## Ge1 Mg1 Mn1, thin film exposing the (100) face, about 8 Å thick, with In for the outermost Mg
r2SCAN results
net spin moment: 1.01 Bohr magnetons per atom

## As3 Ga1 In6 P4 [P1, #1], neutral In-site vacancy (site 1 of 6), 28-atom cell, from the pure elements
MACE-MPA-0+D3(BJ) (machine-learned potential) results
formation enthalpy: 2.82 eV

## Ni1 Ru1 Sc1 Zn1(110) surface [F-43m, #216], 6.4 Å film
PBEsol results
electron work function: 4.25 eV

## La2Ir4CuAs3 [P-4m2], neutral As vacancy (4-fold site), 40-atom cell
N12 results
near-Fermi-level density of states (DOS, window half-width ≈ 0.4 eV): 0.546 states/eV per atom

## Mg2 N3 P1 [Cmc2_1, #36], Sb replacing Mg, 6.25% Sb
HSE06 results
computed width of the largest electronic gap close to E_F: 1.455 eV
computed energy gap between occupied and unoccupied states: 1.455 eV
net spin magnetization integrated over the cell: 1 μ_B
largest local spin magnetic moment μ_spin: 0.175 μ_B
experiment: undoped Mg2 N3 P1 (Cmc21): band gap 5.3 eV (powder, N K-edge X-ray emission and absorption spectroscopy)

## Mg2Mn2Te3Se [Fmm2]
WC results
remark: not the ground state; doubtful: it includes the strain energy of another functional's geometry
ΔE_mix vs. P-4m2 MgMnTe2 and P-4m2 MgMnSe2: 7.242 meV/atom

## In2 Ru1 Zr6 [P-62m, #189]
PBEsol results
formation enthalpy: -0.33 eV per atom

## As1 In4 N1 P2 [Cm, #8]
HSE06 results
remark: doubtful: it includes the strain energy of another functional's geometry
formation enthalpy: -0.12 eV per atom

## Ni1 Pt2 Ta1 [F222, #22]
r2SCAN results
mean atomic volume: 14.5 Å3/atom

## cubic perovskite BaMoO3
PBEsol+DMFT results
largest long-lived d-shell local moment in the paramagnetic state: 0.483 μ_B
maximum short-time (τ = 0) d-shell moment: 1.791 μ_B

## H1 W1 [P-3m1, #164], Mo replacing W, 1 in 18
PBEsol results
substitutional energy: -0.34 eV

## ordered ZnSe0.6Te0.4(11-20) surface [R3m, #160], 8.2 Å film
vdW-DF results
remark: doubtful: it includes the strain energy of another functional's geometry
γ_surf: 0.34 J/m²

## Hf4 Ni1 Si1 [I422, #97], neutral Hf-site vacancy, 24-atom cell, from the pure elements
r2SCAN results
formation enthalpy: 3.30 eV

## Pt1 Rh2 V1(100) surface [Ama2, #40], 6.5 Å film
PBEsol results
near-Fermi-level density of states (DOS, window half-width ≈ 0.2 eV): 1.318 states/eV per atom

## Fe1 O6 Ta2 [C2/m, #12]
r2SCAN results
formation enthalpy: -2.66 eV per atom

## Ba1 Cu1 Sb1 Sn1 [P2_1/m, #11]
PBEsol results
near-Fermi-level density of states (DOS, window half-width ≈ 0.4 eV): 0.402 states/eV per atom